Computed values

crystal & space group & case & functional & remark & result & lab value \\
\hline
Cu3Ag & I4/mmm & - & r2SCAN & - & DOS near E$_F$ (about ±0.2 eV) 0.278 states/eV per atom; average Fermi velocity 11.52 10⁵ m/s; ħω_p (directional average) 9.020 eV; ω$_p$ (basal plane) 8.944 eV; unscreened plasma frequency along c 9.170 eV; direction-averaged ρλ 7.351 10⁻¹⁶ Ω m² & - \\
yttrium sesquiselenide (Y$_2$Se$_3$) & R$\bar{3}$c, #167 & keeping the La$_2$Se$_3$ lattice & r2SCAN & - & static dielectric constant κ 25.4 & - \\
ZrMoS4 & R3m & - & GFN1-xTB (tight binding) & doubtful: it relaxed to a cell whose proportions differ from the given one's by over 8%; without LO-TO splitting & highest-frequency Γ mode without LO–TO splitting 366 cm-1 & - \\
NaK$_2$Cl$_3$ & I4/mmm, #139 & - & LDA & - & volume per atom 25.8 Å³/atom & - \\
lithium indium ditelluride (LiInTe$_2$) & P$\bar{3}$m1, #164 & - & r2SCAN+rVV10 & - & volume per atom 26.8 Å³/atom & - \\
2H-tantalum(IV) sulfide & - & +3% axial strain in the [11$\bar{2}$0] direction & rev-vdW-DF2 & - & lowest zone-center optical phonon frequency (negative if imaginary) 26.45 cm-1 & - \\
Ti$_4$W$_3$Al & Pmmm, #47 & - & r2SCAN+SOC & - & volume per atom 16.0 Å³/atom & - \\
NiAsSe & Pmn2$_1$, #31 & - & r2SCAN & - & volume per atom 17.1 Å³/atom & NiAsSe (P213): volume 16.66 Å³/atom (diffraction) \\